Calculated properties

| crystal | space group | system | method | remark | result | expt. |
|---|---|---|---|---|---|---|
| Co₂FeMn | P4/mmm, tetragonal | - | r2SCAN meta-GGA | - | theoretical density 8.27 g/cc; formation energy ΔE_cp relative to the most competing phases 15 meV/atom; cohesive energy per atom 4.54 eV/atom; DOS at E_F 0.32 per eV per atom | - |
| WSeCl₃ | C2/m, monoclinic | (201̄) face | r2SCAN meta-GGA | - | specific surface energy 0.04 J/m² | - |
| C15 Cr₂Ti | - | (211) face, spin-restricted | r2SCAN meta-GGA | - | specific surface energy 3.34 J/m² | - |
| CrCuTeO₆ | P4₂nm, tetragonal | temperature: 300 | Boltzmann equation in PET-OMat, on a structure that the potential relaxed and DFT didn't | without scattering by electrons or spins | direction-averaged lattice thermal conductivity at 300 K from the phonon BTE with a machine-learning interatomic potential 16.45 W/(m K); lattice thermal conductivity along the most conductive direction at 300 K from the Boltzmann transport equation with a machine-learned potential 17.83 W/(m K); lowest directional lattice thermal conductivity at 300 K from the Boltzmann transport equation with a machine-learning interatomic potential 15.76 W/(m K); κ_L,max/κ_L,min at 300 K (MLIP, BTE) 1.13; mean lattice contribution to the thermal conductivity at 300 K with all elements monoisotopic (Boltzmann equation, machine-learnt potential) 16.81 W/(m K); lattice contribution to the a-axis thermal conductivity at 300 K (MLFF + BTE) 15.76 W/(m K) | - |
| BiPdLa | F4̄3m, cubic | - | r2SCAN meta-GGA | - | phonon frequency with the largest IR intensity 126 1/cm; IR intensity of the strongest mode 197 km/mol per formula unit; volume-normalized sum of all IR mode intensities 2.39 km/mol per Å³; strength of the most intense infrared absorption line normalised to the summed strength of all lines 99 %; ω_max(Γ) without LO-TO splitting 126 1/cm | - |
| TaInCa₂O₆ | P2₁/c, monoclinic | - | DFT (PBEsol) | - | electronic contribution to the dielectric constant 4.57; lowest Γ-point optical vibrational wavenumber 81 1/cm; highest zone-centre vibrational frequency including the LO shift 776 1/cm; static birefringence Δn(0) 1.15; lowest polar transverse optical phonon frequency ω_TO 91 1/cm | - |
| full-Heusler GaMnCo₂ | - | - | r²SCAN+DMFT at 600 K with a fixed double counting | - | DMFT-calculated visible light transmission (VLT) through a 10 nm metal layer 20 %; E_g from paramagnetic DMFT optics 0.0 eV; optical spectral weight ratio SW_DMFT/SW_band (0.5 eV cutoff) 40 %; α_DMFT(λ = 5000 nm) 20.0 per μm; DMFT-calculated reflectivity R at λ = 5000 nm 78 %; solar absorptance α_s of a planar surface (DMFT) 39.1 % | band gap = 0 eV (L2_1 full Heusler, metallic, no gap) |
| La₂GeCl₂ | R3̄m, rhombohedral | temperature: 900, bands: hse06, carriers: holes, doping: 19 | strained cells' stresses (r²SCAN+rVV10) | - | longitudinal modulus M passed to AMSET 48 GPa | - |
| ordered Mg₀.₂₅Zn₀.₇₅Se | I4̄2m, tetragonal | - | r2SCAN meta-GGA | - | theoretical density 4.72 g/cc; formation energy ΔE_cp relative to the most competing phases 11 meV/atom; cohesive energy per atom 3.02 eV/atom | - |
| Y₆C₃Te₂ | C2/m, monoclinic | (101̄) face | r2SCAN meta-GGA | - | work function φ 2.93 eV | - |
| Pt₇ScGe₂ | I4/mmm, tetragonal | - | r2SCAN meta-GGA | - | formation enthalpy -0.73 eV/atom | - |
| γ-orthorhombic elemental boron | - | - | r2SCAN meta-GGA | - | theoretical density 2.57 g/cc; formation energy ΔE_cp relative to the most competing phases 29 meV/atom; cohesive energy per atom 6.16 eV/atom | density = 2.52 g/cm³ (γ (orthorhombic)); B (β, R-3m): cohesive energy = 571.1 kJ/mol (atomization enthalpy at 298 K) |